DFT results

crystal; space group; system; method; result; observed
HfSiC2; P3m1; +0.8% biaxial strain in the (0001) plane; SevenNet-l3i5+D3(BJ) (machine-learned potential); average volume per atom 13 Å3/atom; -
hexagonal ReB₂; -; -; DFT-LDA; average volume per atom 9 Å3/atom; volume 9.08 Å³/atom (diffraction)
LaYO3; P3m1; -; WC; conduction-band effective mass 0.98 m_0; -
GaAlP2; P-4m2; -; GGA-PBEsol; B0 86 GPa; -
trigonal AlInP₂; P3m1; -; GW (G0W0 from PBEsol); calculated band gap 2.1 eV; Al0.5In0.5P (alloy, F-43m): smallest direct gap 2.61 eV (film, 6e+17 carriers per cm³, p-type cladding layer in laser structure, photoreflectance)
tetragonal Al₃SbAs₂; I4̄m2; -; DFT-LDA; "hole eff. mass (directional harmonic avg.) 0.212 m_0; Voigt–Reuss–Hill shear modulus 36.95 GPa; E_Hill 93.80 GPa; single-crystal elastic constant C11 125.1 GPa; single-crystal elastic constant C12 28.00 GPa"; -
trigonal GaInScN₃; P3m1; -; PET-OMat-S+D3(BJ) (machine-learned potential); average volume per atom 11 Å3/atom; -
cubic CuSe₂; Pa3̄; -; GGA-PBEsol; "density of states within about 0.4 eV of the Fermi energy 0.545 states/eV per atom; Voigt–Reuss–Hill shear modulus 30.96 GPa; E_Hill 82.19 GPa; single-crystal elastic constant C11 115.4 GPa; single-crystal elastic constant C12 61.23 GPa; single-crystal elastic constant C44 33.86 GPa"; -